Calculated properties

- tetragonal PrCoH in I41/amd: DFT (r2SCAN) (remark: 4f levels left out) calculated bandgap 0.0 eV
- chalcopyrite copper gallium diselenide: an optimally tuned hybrid with spin-orbit coupling calculated bandgap 1.4 eV; vs measured: band gap 1.7 eV (experimental value quoted from Samanta)
- tetragonal Zn2SiSe4 in I-4: hybrid DFT (HSE06) net magnetization 0.0 μB per atom
- monoclinic Ni2SnO5 in P2/c: r²SCAN+U+rVV10 net magnetization 0.2 μB per atom